Computed values

LDA run on magnesium metagermanate (MgGeO3) (space group R32) finished: cell volume per atom = 9.4 Å³/atom; vs experiment: MgGeO3 (C2/c): volume = 10.88 Å³/atom (293 K, diffraction)
PBEsol run on AgEu2Mg (space group Amm2) finished: cell volume per atom = 28.8 Å³/atom
PET-OMat-S (machine-learned potential) run on 8H-carborundum (space group P63mc), at 2.5 gigapascals finished: cell volume per atom = 10.4 Å³/atom; vs experiment: SiC (8-layer polytype, P63mc) at ambient pressure: volume = 10.34 Å³/atom (diffraction)
PET-OMat-S (machine-learned potential) run on ordered Sn0.5Ge0.5O2 (space group P21212) finished: cell volume per atom = 10.9 Å³/atom
r2SCAN+D3(BJ) run on C3W2 (space group P63/mmc) finished: cell volume per atom = 9.6 Å³/atom
HSE06 run on V4As2CN (space group P-3m1) finished: cell volume per atom = 11.5 Å³/atom
SCAN+rVV10 run on layered lithium cobalt dioxide, under uniaxial strain of +3.6% in the [1-100] direction finished: cell volume per atom = 8.0 Å³/atom; vs experiment: unstrained LiCoO2 (R-3m): volume = 8.06 Å³/atom (diffraction)
PET-OMat-S (machine-learned potential) run on AuCuTiZn (space group F-43m) finished: cell volume per atom = 15.1 Å³/atom
PBEsol run on AsS2Sc (space group P1) finished: cell volume per atom = 22.8 Å³/atom
vdW-DF2 run on Cl2HLa (space group R3m) finished: cell volume per atom = 24.1 Å³/atom
PBEsol+D4 run on RbMgH2F (space group P4/mmm), +2.25% uniaxial strain along [110] finished: cell volume per atom = 13.5 Å³/atom
PET-MAD-S 1.6 (machine-learned potential) run on AgCuN2Ti4Zr2 (space group I4/mmm) finished: cell volume per atom = 14.9 Å³/atom
PBEsol run on Ru4Ta2W3 (space group P-3m1) finished: cell volume per atom = 15.3 Å³/atom
HSE06 run on Rh3Ta2Y (space group P4/mmm) finished: cell volume per atom = 17.6 Å³/atom
PET-OMat-S (machine-learned potential) run on AlB2BaGaO7 (space group R3) finished: cell volume per atom = 15.7 Å³/atom
r2SCAN run on CGe3 (space group R-3m), biaxially strained by +0.8% in the (0001) plane finished: cell volume per atom = 17.5 Å³/atom